First-principles data

As measured, AlP (cubic, F-43m) has a density of 2.4 g/cm³ (300 K). When AlP (P-6m2, No. 187) is calculated with DFT (PBE), the ρ is 2.848 g/cm^3, the average nearest-neighbor distance is 2.567 angstrom, the cell length a is 3.570 angstrom, the c is 3.061 angstrom and the shortest Al nearest-neighbor distance is 2.567 angstrom.
Experimentally, InSe (P-6m2) has a band gap of 1.31 eV (4 K, near-band-edge photoluminescence peak). When ε-InSe is calculated with HSE06@PBE, the computed E_gap is 0.89 eV.
We ran PET-OMat-S (machine-learned potential) on Cu3NbS2Te2 (Cmm2, No. 35) and found that its compression modulus is 65 GPa.
When ScBi2FeO6 (R3, No. 146) (+1.5% biaxial strain in the (0001) plane) is calculated with HSE06 hybrid DFT (remark: not the ground state), the total magnetic moment per atom is 0.50 μ_B/atom.